First-principles data

Experiment gives MgZn3O4 (alloy, P63mc) a band gap of 3.83 eV (film, optical absorption). Within LDA, trigonal MgZn3O4 [P3m1, #156] is found to have a theoretical largest E_g near the Fermi energy of 0.993 eV and a theoretical HOMO-LUMO energy gap ΔE_HL of 0.993 eV.

When undoped ZnO (zinc blende, F-43m) is measured, the band gap is 3.27 eV. A N atom occupying an O lattice site (N_O) in B3 ZnO (12.5% N) was studied in PBEsol, where its theoretical largest E_g near the Fermi energy equals 0.497 eV and its theoretical HOMO-LUMO energy gap ΔE_HL equals 0.000 eV.

A Sn atom occupying an In lattice site (Sn_In) (site 2 of 3) in a sheet of AlIn3Se4 (1 in 9) was studied in PBEsol, where its theoretical largest E_g near the Fermi energy equals 0.783 eV and its theoretical HOMO-LUMO energy gap ΔE_HL equals 0.168 eV.

Within r²SCAN, a neutral As antisite on the Sb site (As_Sb) (site 1 of 4) in monoclinic Ga2AlAsSb2 [Cm, #8] (36-atom cell) is found to have a theoretical largest E_g near the Fermi energy of 0.305 eV and a theoretical HOMO-LUMO energy gap ΔE_HL of 0.305 eV.

Within HSE03, hexagonal Ga2SeS [P-6m2, #187] is found to have a theoretical largest E_g near the Fermi energy of 1.778 eV and a theoretical HOMO-LUMO energy gap ΔE_HL of 1.778 eV.

A P atom occupying a C lattice site (P_C) (site 3 of 5) in trigonal SnSi4C5 [P3m1, #156] (1 in 20) was studied in GFN1-xTB (tight binding), where its theoretical largest E_g near the Fermi energy equals 1.279 eV and its theoretical HOMO-LUMO energy gap ΔE_HL equals 0.000 eV.

Within PBEsol, a C atom occupying a N lattice site (C_N) (site 5 of 8) in monoclinic In3Ga2Al3N8 [Pm, #6] (6.25% C) (remark: doubtful: the moment doesn't fit the electron count, so bands are partly filled on this k-mesh) is found to have a theoretical largest E_g near the Fermi energy of 1.016 eV and a theoretical HOMO-LUMO energy gap ΔE_HL of 0.000 eV.

Within optB86b-vdW, orthorhombic SnGeO4 [Cmmm, #65] is found to have a theoretical largest E_g near the Fermi energy of 1.078 eV and a theoretical HOMO-LUMO energy gap ΔE_HL of 1.078 eV.